Crystal & Symmetry & Functional & Volume [Å³/atom] & experiment \\
\hline
monoclinic AlGaSe2 & Cm, No. 8 & SevenNet-l3i5+D3(BJ) (machine-learned potential) & 25 & - \\
WSe2 & R-3m & GFN1-xTB (tight binding) & 18 & WSe2 (P63/mmc): volume 20.15 Å³/atom (diffraction) \\